DFT (PBEsol) gives TiV13Co2 (Imma) (mid pair) a density of electronic states g(E) within roughly 0.4 eV on either side of the Fermi level of 1.345 states/eV per atom. DFT (PBEsol) predicts that a (100)-oriented LaCoAl surface (Pbcm) (film thickness 16.7 Å) has a calculated electronic band gap of 0.00 eV. HSE06 hybrid DFT gives a neutral vacant ruthenium site in CaRuFeSi2 (I-4m2) (25-atom simulation cell) (remark: doubtful: the cells may be in different spin or electronic states, so their differences needn't come from the stated change) a density of electronic states g(E) within roughly 0.4 eV on either side of the Fermi level of 0.328 states/eV per atom. PET-MAD-S 1.6 (machine-learned potential) predicts that Pd4AsN7 (R3) has a bulk modulus of 93 GPa. r2SCAN meta-GGA predicts that Ni4CuAl5 (P4/mmm) has a density of electronic states g(E) within roughly 0.4 eV on either side of the Fermi level of 0.347 states/eV per atom. r2SCAN meta-GGA gives a (100)-oriented Ti2RuB2 surface (P4/mbm) (film thickness 5.8 Å) an average nearest-neighbour interatomic distance of 2.060 Å, a film thickness t from the outermost nuclear positions of 4.794 Å and a shortest nearest-neighbor distance of 1.727 Å. HSE06 hybrid DFT predicts that the (110) surface of ScAg2Zn (P4mm) (9.4 Å film) has a density of electronic states g(E) within roughly 0.2 eV on either side of the Fermi level of 0.498 states/eV per atom. SCAN+rVV10 gives a (010)-oriented Ba2AuCu surface (Amm2) (film thickness 11.3 Å) (remark: doubtful) a density of electronic states g(E) within roughly 0.2 eV on either side of the Fermi level of 0.795 states/eV per atom. HSE06+D3 predicts that HfZr3S8 (R-3m) has an energy of mixing ΔE_mix (reference states: HfS2 and ZrS2, both in space group R-3m) of 0.817 meV/atom. DFT (PBEsol) predicts that a (100)-oriented Ag2TeI4 surface (I4/m) (film thickness 12.0 Å) has a calculated electronic band gap of 0.93 eV. DFT (PBEsol) predicts that a neutral vacant tin site (next to 3 Ge and 1 Sn) in Sn2Ge5 (P-1) (supercell of 28 atoms, under tin-rich conditions) has a formation enthalpy of 1.89 eV. HSE06 hybrid DFT predicts that BeZnGe2As4 (C2) has a calculated electronic band gap of 1.40 eV. DFT (PBEsol) predicts that the (11-20) surface of Y2CS (P63/mmc) (3.7 Å film) has an ionization potential (IP) of 3.07 eV. PBEsol+DMFT predicts that the (110) surface of TiVFeCo (F-43m) (4.1 Å film) has a highest long-lived on-site d-electron moment in the paramagnetic (PM) phase of 0.365 Bohr magnetons, a maximum short-time (τ = 0) d-shell moment of 1.997 Bohr magnetons and a quasiparticle mass enhancement of 1.407. HSE06 hybrid DFT predicts that a neutral vacant antimony site in Cs5CuSb2 (R-3m) (32-atom simulation cell) has an avg. 1NN radial relaxation around the defect (+ outward, − inward) of 0.211 Å and a largest displacement of a host atom of 0.418 Å. r2SCAN+SOC gives the (11-20) surface of AlBiS2 (R-3m) (5.2 Å film) an E_vac − E_CBM of 4.75 eV. HSE06+D3(BJ) gives a neutral Mo vacancy (site 1 of 4) in Mo2S3Se (R3m) (36-atom cell) a calculated largest E_g near the Fermi energy of 0.963 eV and a calculated electronic gap between occupied and empty levels of 0.963 eV. In the lab, Mo2S3Se (alloy, P63/mmc) shows an optical gap of 1.79 eV (1 layer, photoluminescence). SOGGA gives a zirconium-on-strontium substitution in SrZn5 (P6/mmm) (site fraction 1/6) (remark: doubtful: it includes the strain energy of another functional's geometry) a substitution energy E_sub of 0.35 eV. HSE06 hybrid DFT predicts that the (010) surface of Cd2HgSSe2 (Cmc21) (7.4 Å film) has a calculated electronic band gap of 1.96 eV. r2SCAN meta-GGA predicts that Ta2Nb2HfC5 (C2/m) has a calculated electronic band gap of 0.00 eV. AM05 gives a neutral palladium-on-bismuth antisite defect (4-fold site) in Sr2Pd4GeBi3 (P-4m2) (30-atom simulation cell) a density of electronic states g(E) within roughly 0.4 eV on either side of the Fermi level of 0.535 states/eV per atom. r2SCAN meta-GGA gives a cadmium-on-copper substitution in copper molybdate-III (site fraction 1/4) (remark: not the ground state) a calculated largest E_g near the Fermi energy of 1.011 eV and a calculated electronic gap between occupied and empty levels of 1.011 eV. r2SCAN+D3(BJ) gives a (010)-oriented scandium(III) sulfide surface (C2/c) (film thickness 16.3 Å) an ionization potential (IP) of 5.89 eV. DFT (PBEsol) gives the (11-20) surface of ZrIrAs (P-6m2) (8.7 Å film) a surface energy γ of 1.96 J m-2. SOGGA predicts that a sheet of CuC3NH4I (P-1) (2 layers) has an ionization potential (IP) of 4.28 eV. r2SCAN meta-GGA predicts that the (110) surface of MnCu3Al4 (P4/mmm) (10.3 Å film) (remark: doubtful) has a density of electronic states g(E) within roughly 0.2 eV on either side of the Fermi level of 0.241 states/eV per atom. DFT (PBEsol) gives BaTaNO2 (Imma) a cell volume per atom of 13.7 Å^3/atom. DFT (PBEsol) predicts that potassium peroxide (Cmce) has a formation energy from the elements of -1.11 eV atom⁻¹. Measurements on it find a formation enthalpy of -494.1 kJ/mol for K2O2 (298.15 K). PET-OMAD-S (machine-learned potential) predicts that the (001) surface of YAgSnTe3 (P21/m) (9.4 Å film) has a surface energy γ of 0.31 J m-2. PBEsol+D3 gives Al5InGa2P2As6 (Cm) (remark: doubtful: it includes the strain energy of another functional's geometry) a formation energy from the elements of -0.40 eV atom⁻¹. DFT-LDA predicts that a (11-20) slab of AuBi2As (approximately 10 Å thick, indexed in the ordered unit cell, with Ni on the outermost Au sites) (remark: doubtful) has a density of electronic states g(E) within roughly 0.2 eV on either side of the Fermi level of 0.609 states/eV per atom. SevenNet-l3i5 (machine-learned potential) gives Fe6CoPt2Ni (P4mm) a formation energy from the elements of -0.16 eV atom⁻¹.